Benchmark for C4H10CuIN2 (C2/m)

### Volume
| source | value | notes |
|---|---|---|
| r²SCAN+rVV10 | 9.67 Å³/atom | calculated |
| lab | 10.32 Å³/atom | 293 K, diffraction |